Calculated properties

Formula & Symmetry & System & Theory & Remark & Result & experiment \\
\hline
GeSiCSn & P3m1 & (11-20) facet, 7.4 Å film & PBEsol & - & average nearest-neighbour interatomic distance 2.050 Å; slab thickness between the outermost nuclei 6.897 Å; closest atom–atom distance 1.780 Å & - \\
A15 Ta3Ge & - & neutral interstitial carbon atom, 32-atom cell, Ta-rich & r2SCAN & - & E_form 1.21 eV & - \\
C15 Mn2Zr & - & - & PBEsol & - & mean density of states in a window of roughly ±0.4 eV centred on EF 1.228 states/eV per atom; spin polarization ratio near the Fermi energy 25.92 %; maximum local spin moment 0.807 μ_B & - \\
CdHg3Te4 & Pmm2 & Ga substituting for Hg (site 1 of 4), 1 in 12 & r2SCAN & doubtful & substitutional energy 0.01 eV & - \\
ordered GaTe0.5Se0.25S0.25 & Cm & 2D form, 3 layers & PET-OMat-S+D3(BJ) (machine-learned potential) & - & energy of cleavage 0.30 J m⁻² & - \\
Hf3As2S3 & P-62m & - & PBEsol & - & mean density of states in a window of roughly ±0.4 eV centred on EF 0.186 states/eV per atom & - \\
Ti3Zr2HfN6 & P1 & neutral titanium vacancy (site 1 of 3), 36-atom cell, from the pure elements & PBEsol & - & E_form 3.27 eV & - \\
ordered W0.5Mo0.5Ge0.5Si1.5 & P4mm & indium substituting for germanium, 1 in 4 & PBEsol & - & lattice constant a 3.234 Å; c-axis lattice parameter 8.033 Å; average distance from the impurity site to the 10 nearest atoms 2.731 Å; volumetric strain based on volume per atom 2.032 % & - \\
In2B2AsP3 & Fmm2 & - & MACE-MPA-0 (machine-learned potential) & doubtful: it relaxed to a cell whose proportions differ from the given one's by over 8% & longitudinal acoustic velocity (polycrystalline average) 4.699 km s⁻¹; shear sound speed (polycrystalline) 2.155 km s⁻¹; θD^el 272.6 K & - \\
LiH4N3C3O4 & P-1 & - & PBE+D3(BJ) & - & density ρ 1.844 g/cc; average nearest-neighbour interatomic distance 1.206 Å; lattice constant a 3.406 Å; cell parameter along the b axis 9.020 Å; c-axis lattice parameter 9.030 Å; average distance from Li to its 11 nearest neighbors 2.433 Å & - \\
Cd3SSeTe & P3m1 & (11-20) facet, 6.5 Å film & revPBE & doubtful: it includes the strain energy of another functional's geometry & surface energy per unit area 0.20 J m⁻² & - \\
ordered Sn0.125Si0.875C & Cm & neutral carbon vacancy (site 8 of 8), 32-atom cell & LDA & doubtful & calculated HOMO-LUMO energy gap ΔEHL 0.106 eV & - \\
V2AlC MAX phase & P63/mmc & - & PBEsol & - & formation enthalpy -0.58 eV per atom & formation enthalpy = -188 kJ/mol, or -0.488 eV per atom (give or take 0.037, at 298 K, from a reaction's equilibrium temperature) \\
cubic sodium tetraselenoantimonate & - & (001) facet, 18.5 Å film & MACE-MPA-0 (machine-learned potential) & - & surface energy per unit area 0.20 J m⁻² & - \\
NiCo2Si6 & P-3m1 & (11-20) facet, 5.6 Å film & LDA & - & surface energy per unit area 1.97 J m⁻² & - \\
Al5GaAs6 & C2/m & - & LDA & doubtful: it includes the strain energy of another functional's geometry & formation enthalpy -0.22 eV per atom & - \\
zinc blende gallium monophosphide & F-43m & (110) facet, 15.4 Å film & HSE06@PBE & - & calculated band gap 1.74 eV & bulk GaP (cubic, F-43m): band gap = 2.26 eV (300 K) \\
Zn2MgO3 & Cmc2_1 & neutral oxygen vacancy (site 3 of 3), 24-atom cell, from the pure elements & PBE+D3 & doubtful: it includes the strain energy of another functional's geometry & E_form 4.26 eV & - \\
zirconium(III) bromide & P6_3/mcm & niobium substituting for zirconium, 1 in 6 & LDA & doubtful: the average over energy may be far from the value at the Fermi level itself, and can even change the other way & mean density of states in a window of roughly ±0.4 eV centred on EF 0.420 states/eV per atom & - \\
MnNi2TiO6 & R3 & Pb substituting for Ni (site 1 of 2), 1 in 8 & PBE & - & net spin magnetic moment per cell 2 μ_B; maximum local spin moment 2.458 μ_B & - \\
ordered Sc0.5Ga0.25Al0.25N & I-4 & neutral gallium vacancy, 32-atom cell & PBE & doubtful & net spin magnetic moment per cell 1 μ_B & - \\
monoclinic caustic soda & - & - & r2SCAN & - & lattice constant a 3.380 Å; cell parameter along the b axis 3.373 Å; density ρ 2.119 g/cc; average nearest-neighbour interatomic distance 1.404 Å; cell angle beta (conventional cell) 105.9 deg; closest atom–atom distance 0.962 Å & NaOH (Cmcm): density = 2.03 g/cm³ \\
Zr3CN2 & Immm & (010) facet, 9.3 Å film & PW91 & doubtful: it includes the strain energy of another functional's geometry & surface energy per unit area 1.41 J m⁻² & - \\
Co & Fm-3m & (111) surface, 12.0 Å film & PBEsol & - & mean density of states in a window of roughly ±0.2 eV centred on EF 0.912 states/eV per atom; spin polarization ratio near the Fermi energy -67.08 %; maximum local spin moment 1.793 μ_B & - \\